Calculated properties

Formula; Space group; System; Method; Theoretical VBM–CBM gap [eV]; experiment
AlH3; R-3c; -; HSE06@PBE; 3.6; optical gap 3.72 eV (powder, UV-vis diffuse reflectance absorption edge)
AlB3N4; P-43m, cubic; -; GW (G0W0@PBEsol); 5.1; -
KCl; -; -; GW (G0W0@PBE); 8.2; band gap 8.5 eV (rock-salt, approximate)
wurtzite ZnS; P63mc; started as wurtzite; r²SCAN; 2.9; band gap 3.91 eV (2H, 2 K, gap at Gamma)
CdSe; P63/mmc; -; HSEsol; 0.7; CdSe (phase not stated): band gap 1.73 eV (bulk (large) crystals)
ordered Zn0.5Cd0.5Te; P-4m2, tetragonal; -; HSE06@PBE; 1.7; -
SrSi2; P6/mmm; on the lattice of SrGa2; GGA-PBE; 0.0; unstrained SrSi2 (P4132): band gap 0.04 eV (infrared optical conductivity)
LuTlSe2; R-3m; on the lattice of ScTlSe2; AM05; 0.8; -
Y3GaN4; P-4m2, tetragonal; lattice fixed to that of In3GaN4; B3LYP; 3.0; -
L12 TaCo3; -; -; revPBE; 0.0; -
Ni3Pb2S2; R-3m, rhombohedral; -; HSE; 0.0; -
rock-salt SrO; Fm-3m; at 6 GPa; PBE0@PBE; 5.7; SrO (rocksalt, Fm-3m) at ambient pressure: band gap 6.1 eV (powder, O K-edge XES and XAS)
Li3Cu; Pm-3m, cubic; -; GGA-PBE; 0.0; -
RbLuS2; R-3m, rhombohedral; lattice fixed to that of KLuS2; r²SCAN; 2.6; RbLuS2 (R-3m): band gap 4.0 eV (doped, band edge in photoluminescence excitation)
clausthalite (PbSe); -; uniaxial strain ∥ [001]: -2%; GW (G0W0@PBE); 0.5; unstrained PbSe (rocksalt, Fm-3m): band gap 0.26 eV (direct)
wurtzite ZnO; P63mc; -; GW (G0W0@PBE); 2.0; band gap 3.3 eV (hexagonal)
CdCl2; R-3m; -; HSE06@PBE; 4.7; band gap 6.4 eV (single crystal, near-normal-incidence reflectance)
LiBr; Fm-3m, cubic; lattice fixed to that of LiCl; GLLB-SC; 8.9; unstrained LiBr (NaCl structure, Fm-3m): band gap 7.6 eV
zinc-blende AlAs; F-43m; at 2 GPa; GW (G0W0@PBE); 2.0; AlAs (F-43m) at ambient pressure: band gap 2.2 eV (298 K)
Al3PN2; Cmc21, orthorhombic; -; GGA-PBEsol; 2.4; -
VAs; P63/mmc, hexagonal; -; TPSS; 0.0; VAs (Pnma): band gap 0 eV (metallic, no gap)
body-centered cubic Na; -; +0.5% biaxial strain parallel to (110); vdW-DF2; 0.0; unstrained Na (bcc, Im-3m): band gap 0 eV (a metal, no gap)
KSe3Br; R3m, rhombohedral; -; PBEsol+D3(BJ); 0.7; -
Al; Fm-3m; +1% uniaxial strain along [001]; GGA-PBE; 0.0; unstrained Al (Fm-3m): band gap 0 eV (a metal, no gap)